Compound	Space group	System	Method	Remark	Result	lab value
Ni2InSb	Pmn21	-	MACE-MPA-0 (machine-learned potential)	-	volume 16.8 Å³ per atom	-
NaSi2(001)	P4132	6.4 Å thick film	PET-OMat-S+D3(BJ) (machine-learned potential)	-	surface energy 0.71 J/m²	-
Ti12Al3InN4	Im-3m	-	MACE-MPA-0 (machine-learned potential)	-	elastic Debye temperature 568.4 K	-
Hf3SeS5	P31m	2D slab, 1L nanosheet	PBE+D3(BJ)	-	computed band gap 1.07 eV	bulk Hf3SeS5 (alloy, P-3m1): band gap = 1.73 eV (300 K, optical absorption edge)
TaWMo2S8	Cm	2D slab, 2-layer-thick film	r2SCAN+rVV10	-	density of states within about 0.2 eV of the Fermi level 0.258 states/eV per atom	-
tetragonal LaOCl	-	point defect I_Cl, 1/16 substitution	r2SCAN	-	computed widest gap near the Fermi level 4.411 eV; computed gap between filled and empty levels 4.411 eV	-
BPC2	-	(110)-oriented film, ~11 Å thick ({112} of the parent tetragonal lattice), outermost B replaced by In	LDA	-	electron affinity 4.68 eV	-
TaNbCS	Imm2	-	PBEsol	-	lattice constant a 3.041 Å; lattice constant b 3.148 Å; lattice constant c 10.99 Å; density 10.03 g/cm³; mean distance to the nearest neighbour 2.319 Å; shortest distance between two atoms 2.247 Å	-
VSiC2	P3m1	point defect Si_C^{0} (next to 4 V), pure-element reservoirs, 32-atom supercell	r2SCAN	-	formation energy 2.83 eV	-
B2 MgAu	Pm-3m	point defect Mg_Au^{0}, 32-atom supercell, Mg-rich conditions	r2SCAN	-	formation energy -0.32 eV	-
TiSi	-	(100) film, about 7 Å thick, with V for the outermost Ti	r2SCAN+rVV10	-	density of states within about 0.2 eV of the Fermi level 0.832 states/eV per atom; spin polarisation near the Fermi level 0.95 %; largest spin moment on one atom 1.873 μB	-
ordered Sn1.5Ge1.5N4	Pm	point defect Sn_Ge^{0} (site 3 of 3), pure-element reservoirs, 28-atom supercell	PBE+D3	doubtful: it includes the strain energy of another functional's geometry	formation energy 0.88 eV	-
2H-SnS2	-	2D slab, 1L nanosheet	HSE03	-	electron affinity 5.02 eV	SnS2 (P-3m1): electron affinity = 4.24 eV
BaTeS2(100)	P-421m	7.2 Å thick film	HSE06@PBE	-	computed band gap 2.35 eV	-
ZrZn3	P63/mmc	-	MACE-MPA-0 (machine-learned potential)	-	volume 16.6 Å³ per atom	-
CoNiAl2(100)	Pmma	6.1 Å thick film	PBE	-	work function 5.02 eV	-
Bi2SbGaTe6	Cm	2D slab, 1L nanosheet	LDA	doubtful	ionization potential 5.30 eV	-
Cr3CoS4Br4	Amm2	2D slab, 2-layer-thick film	rev-vdW-DF2	-	largest spin moment on one atom 2.814 μB	-
GeSi2(100)	I-4m2	3.9 Å layer with hydrogen surface passivation	PBE	-	electron affinity 2.98 eV	-
cubic CdF2(111)	-	9.5 Å thick film	PBEsol	doubtful: it includes the strain energy of another functional's geometry	surface energy 0.44 J/m²	-
Ga2Al2N3As(010)	Cm	6.8 Å thick film	PBE	-	surface energy 0.47 J/m²	-
SrHfSb4	Aem2	point defect Sc_Hf, 1/4 substitution	PBEsol	-	density of states within about 0.4 eV of the Fermi level 0.453 states/eV per atom	-
Zr3Ti2VC6	C2/m	-	PET-OMAD-S (machine-learned potential)	-	bulk modulus 242 GPa	-
NiRu(110)	P4/mmm	9.0 Å thick film	PBEsol	-	density of states within about 0.2 eV of the Fermi level 1.532 states/eV per atom	-
Al2SbBi	R3m	point defect Se_Sb, 1/7 substitution	LDA	-	lattice constant a 4.373 Å; lattice constant c 21.35 Å; mean distance from the doped site to its 4 nearest neighbours 2.595 Å; change in volume per atom -0.574 %	-
SnSi2	P3m1	neutral Si vacancy (next to 1 Si and 3 Sn), 24-atom cell, Sn-rich	PBEsol	doubtful	formation energy 1.64 eV	-
ordered NbS0.5Se1.5	P3m1	point defect B_i^{0}, 24-atom supercell	r2SCAN+D3(BJ)	doubtful	density of states within about 0.4 eV of the Fermi level 0.437 states/eV per atom	-
SiO2	-	(0001)-oriented film, thickness ≈ 7 Å, S substituted for the outermost O	LDA	-	ionization potential 7.27 eV	-
orthorhombic PtSi	Pnma	neutral N interstitial, 32-atom cell, Si-rich	r2SCAN	doubtful: it includes the strain energy of another functional's geometry	formation energy 1.64 eV	-
Hf2ZrTiS8	P2/m	2D slab, 3-layer-thick film	PBE+D3(BJ)	-	hole mass (harmonic mean over directions) 0.233 m_e	-
AuCu3OS	R3m	(11-20) surface, 6.6 Å film	HSE06	-	computed smallest direct gap 2.237 eV	-
rhombohedral V2O3	-	-	PBEsol	-	density of states within about 0.4 eV of the Fermi level 0.510 states/eV per atom; spin polarisation near the Fermi level 23.44 %; largest spin moment on one atom 0.803 μB	ordered moment = 1.2 μB (for V)